Computed values

compound; symmetry; experiment; theory; remark; result
TiHfSrBaO6; Pmmm; -; TPSS; doubtful: it includes the strain energy of another functional's geometry; formation energy -3.31 eV/atom
PbLi8O6; R-3; volume 9.24 Å³/atom (diffraction); PBE; -; volume 9.8 Å³/atom